La3Y2Se6 (C2/m)
functional: HSE06+D3(BJ)
density of states within about 0.4 eV of the Fermi level: 0.258 states/eV per atom

Ca2AgCu3Sn4 (P-4m2), V_Ca (q = 0) center, calculated in a cell of 30 atoms
functional: r²SCAN
density of states within about 0.4 eV of the Fermi level: 0.422 states/eV per atom

HfZrRuRh (F-43m), V_Hf (q = 0) center, calculated in a cell of 32 atoms
functional: r²SCAN
density of states within about 0.4 eV of the Fermi level: 0.633 states/eV per atom

GeSb3Se6 (P1), In_Sb center (site 2 of 3), substitution level 1/9
functional: rVV10
remark: doubtful: the cells may differ in a second way, such as a distortion that only some of them made, so their differences needn't come from the stated change
density of states within about 0.4 eV of the Fermi level: 0.321 states/eV per atom

Y3CuAl3 (P-1), V_Al (q = 0) center (next to 2 Al), calculated in a cell of 28 atoms
functional: LDA
density of states within about 0.4 eV of the Fermi level: 0.935 states/eV per atom

Ti3Pb (Cmcm)
functional: GGA-PBEsol
density of states within about 0.4 eV of the Fermi level: 1.232 states/eV per atom

TiTaC (P3m1), neutral Ti-on-Ta antisite, 27-atom cell
functional: GGA-PBEsol
density of states within about 0.4 eV of the Fermi level: 0.763 states/eV per atom

CaMg6Zn6 (P6/mmm), Cd_Mg center (15-fold site), substitution level 1/18
functional: r²SCAN
density of states within about 0.4 eV of the Fermi level: 0.287 states/eV per atom

CuPtSb (F-43m)
functional: TM
density of states within about 0.4 eV of the Fermi level: 0.485 states/eV per atom

inverse trirutile WV2O6
functional: AM05
density of states within about 0.4 eV of the Fermi level: 0.580 states/eV per atom
spin polarisation near the Fermi level: 42.28 %
largest spin moment on one atom: 1.418 μB
lab value: ordered moment = 0.9 μB (for V, neutron powder diffraction)

ScZnGaAl (Pmmm), Sc_Al (q = 0) center, calculated in a cell of 32 atoms
functional: GGA-PBEsol
density of states within about 0.4 eV of the Fermi level: 0.392 states/eV per atom

Mg2Fe3P (R-3m), In_Mg center, 25% In-doped
functional: WC
remark: not the ground state
density of states within about 0.4 eV of the Fermi level: 0.706 states/eV per atom
spin polarisation near the Fermi level: -39.97 %
net spin moment of the cell: 9.1 μB
largest spin moment on one atom: 1.617 μB

Heusler TiCu2Al, Nb_Ti center, substitution level 1/8
functional: r²SCAN
density of states within about 0.4 eV of the Fermi level: 0.442 states/eV per atom

NbMo7 (R-3m), V_Mo (q = 0) center (site 3 of 3), calculated in a cell of 32 atoms
functional: LDA
density of states within about 0.4 eV of the Fermi level: 0.647 states/eV per atom

Mg2Cu3Zn (P63/mmc), Mg_Zn (q = 0) center, calculated in a cell of 36 atoms
functional: r2SCAN+D4
density of states within about 0.4 eV of the Fermi level: 0.325 states/eV per atom

NbMo4Pt2Cu (P-4m2), Ag_Cu center, substitution level 1/4
functional: r2SCAN+rVV10
density of states within about 0.4 eV of the Fermi level: 0.730 states/eV per atom

MoAl5 (R-3c)
functional: r2SCAN+D3(BJ)
density of states within about 0.4 eV of the Fermi level: 0.254 states/eV per atom

MnNiN2 (I-42d)
functional: HSE
density of states within about 0.4 eV of the Fermi level: 0.530 states/eV per atom

A15 triniobium aluminide
functional: LDA
density of states within about 0.4 eV of the Fermi level: 1.261 states/eV per atom

HfZrCN (I-4m2), V_N (q = 0) center, calculated in a cell of 32 atoms
functional: HSEsol
density of states within about 0.4 eV of the Fermi level: 0.208 states/eV per atom

PtNi3Si4 (P21/m)
functional: LDA
density of states within about 0.4 eV of the Fermi level: 0.290 states/eV per atom

Zn3Al2Sn3N8 (Pm), Pb_Sn center (site 1 of 3), substitution level 1/6
functional: GGA-PBEsol
density of states within about 0.4 eV of the Fermi level: 0.150 states/eV per atom

eta-Ti3Cu3O
functional: r2SCAN-L
density of states within about 0.4 eV of the Fermi level: 0.910 states/eV per atom

A15 Ta3Sn
functional: HSE
density of states within about 0.4 eV of the Fermi level: 0.789 states/eV per atom

Ca2Cu3ZnGa4 (P-4m2), Ga_Cu (q = 0) center (5-fold site), calculated in a cell of 30 atoms
functional: r2SCAN+D3(BJ)-ATM+SOC
density of states within about 0.4 eV of the Fermi level: 0.369 states/eV per atom

ordered Ta1.5Nb0.5CN (P-6m2), Ta_Nb (q = 0) center, calculated in a cell of 32 atoms
functional: EV93
density of states within about 0.4 eV of the Fermi level: 0.512 states/eV per atom

A15 V3As (Pm-3n)
functional: optB88-vdW
density of states within about 0.4 eV of the Fermi level: 0.829 states/eV per atom

Pt8Te (I4/mmm), V_Pt (q = 0) center (next to 10 Pt and 2 Te), calculated in a cell of 27 atoms
functional: HSEsol
density of states within about 0.4 eV of the Fermi level: 0.665 states/eV per atom

MgPd2Ag (P4/mmm)
functional: LDA
remark: doubtful: the average over energy may be far from the value at the Fermi level itself, and can even change the other way
density of states within about 0.4 eV of the Fermi level: 0.375 states/eV per atom

CrWN2 (Cm), neutral N interstitial, 32-atom cell
functional: GGA-PBEsol
density of states within about 0.4 eV of the Fermi level: 0.490 states/eV per atom
spin polarisation near the Fermi level: 0.22 %
net spin moment of the cell: 2.739 μB
largest spin moment on one atom: 1.895 μB

ZrTaC2 (R-3m)
functional: BEEF-vdW
density of states within about 0.4 eV of the Fermi level: 0.269 states/eV per atom

Fe6AlGe (P-6m2), Co_Fe center (site 1 of 2), substitution level 1/18
functional: r²SCAN
density of states within about 0.4 eV of the Fermi level: 0.570 states/eV per atom
spin polarisation near the Fermi level: -37.64 %
net spin moment of the cell: 44.35 μB
largest spin moment on one atom: 2.712 μB